DFT results

| compound | space group | case | measured | method | cell volume per atom [Å³ per atom] |
|---|---|---|---|---|---|
| Sc$_{2}$GeSe | C2/m | - | - | HSEsol | 20.2 |
| In$_{3}$Al$_{2}$GaSb$_{6}$ | C2/m | - | - | BLYP | 29.0 |
| AgIn$_{4}$AlSe$_{8}$ | P$\bar{4}$2m | - | - | optPBE-vdW | 29.3 |
| HgHf$_{2}$Ti | P4/mmm | - | - | MACE-MPA-0 (machine-learned potential) | 20.6 |
| zinc blende boron phosphide | F$\bar{4}$3m | -2.4% uniaxial strain along [001] | unstrained BP (F-43m): volume = 11.68 Å³/atom (diffraction) | GFN1-xTB (tight binding) | 11.8 |
| Mn | R-3m | -1% biaxial strain in the (0001) plane | unstrained Mn (I-43m): volume = 12.21 Å³/atom (298 K, diffraction) | DFT (r2SCAN) | 10.3 |
| Sr$_{3}$CdS$_{4}$ | Pm$\bar{3}$m | - | - | DFT (PBEsol) | 25.0 |
| Cs2LiTlCl6 | Fm-3m | - | - | DFT (r2SCAN) | 28.5 |
| Mo2VRh | P4/mmm | - | - | DFT (r2SCAN) | 14.5 |
| Hf$_{2}$CrN | R$\bar{3}$m | - | - | DFT (PBEsol) | 14.5 |
| GeSn2Si | Cm | - | - | MACE-MPA-0 (machine-learned potential) | 29.9 |
| W$_{6}$PtGa | Pm$\bar{3}$ | - | - | DFT-LDA | 15.0 |
| NbPd$_{6}$Sn | P4/mmm | - | - | MACE-MPA-0 (machine-learned potential) | 16.2 |
| TaNi$_{2}$ | P6/mmm | - | TaNi2 (I4/mmm): volume = 13.11 Å³/atom (diffraction) | DFT-LDA | 12.3 |
| YInSe$_{3}$ | Pnma | - | - | DFT-LDA | 23.9 |
| ZnCl2 | P42/nmc | - | ZnCl2 (P21/c): volume = 25.33 Å³/atom (diffraction) | rVV10 | 24.1 |
| SnGe2Si6C | Cm | - | - | hybrid DFT (HSE06) | 19.7 |
| Sn$_{7}$Ge$_{3}$PbSi | P3m1 | at 3 GPa | - | DFT-LDA | 27.7 |
| GeSi$_{3}$C$_{6}$ | Cm | at 5 GPa | - | HSEsol | 9.3 |
| Ba$_{4}$As$_{2}$BrI | R$\bar{3}$m | - | - | DFT (PBEsol) | 38.6 |
| K$_{2}$LaYO$_{4}$ | P2/m | - | - | WC | 16.9 |
| SrMgAg2Al2 | C2/m | - | - | DFT (PBEsol) | 21.9 |
| AlGeTe$_{2}$ | R$\bar{3}$m | - | - | MACE-MPA-0 (machine-learned potential) | 26.0 |
| In$_{3}$SnGe$_{2}$Sb$_{3}$ | R3 | - | - | hybrid DFT (HSE06) | 27.3 |